Simulation summary

1. orthorhombic ordered Sn0.5Si0.5O2 [Cmmm, #65], (010) in-plane biaxial strain of +3%: HSE06 calculated electronic band gap 2.87 eV
2. cubic C [Fd-3m, #227]: r2SCAN+rVV10 calculated electronic band gap 4.30 eV; vs measured: band gap = 5.5 eV (diamond, bulk)
3. GeSiO4 [Cmmm], at 3 GPa: mBJ calculated electronic band gap 4.98 eV
4. trigonal ordered W0.5Mo0.5S0.25Se1.75 [P3m1, #156], (0001) in-plane biaxial strain of -0.5%: GFN1-xTB (tight binding) calculated electronic band gap 1.00 eV
5. LuGaAl2O6 [R3], +2.4% biaxial strain in the (10-10) plane: HSE06@PBE calculated electronic band gap 5.16 eV
6. SiC [R-3m]: PBE0@PBE calculated electronic band gap 1.85 eV; vs measured: SiC (3C): band gap = 2.3 eV (indirect; same value listed for 0 K and room temperature)
7. CaPbHf2O6 [P4/mmm]: PBE calculated electronic band gap 2.97 eV
8. orthorhombic V2TaMoO8 (vanadium tantalum molybdenum oxide) [Cmmm, #65]: BLYP calculated electronic band gap 0.00 eV
9. trigonal CdGe2Te3 [P-3m1, #164]: rSCAN calculated electronic band gap 0.00 eV
10. 9R Li [R-3m]: PBE+D3(BJ) calculated electronic band gap 0.00 eV; vs measured: band gap = 0 eV (a metal, no gap)
11. rhombohedral CuGaS2 (copper gallium sulfide) [R-3m, #166], +3% biaxial strain parallel to (0001), zero out-of-plane strain: revTPSS calculated electronic band gap 0.00 eV; vs measured: unstrained CuGaS2 (phase not stated): band gap = 2.4 eV (approximate)
12. monoclinic Ta3WO8 (tantalum tungsten oxide) [P2/m, #10]: LDA calculated electronic band gap 0.00 eV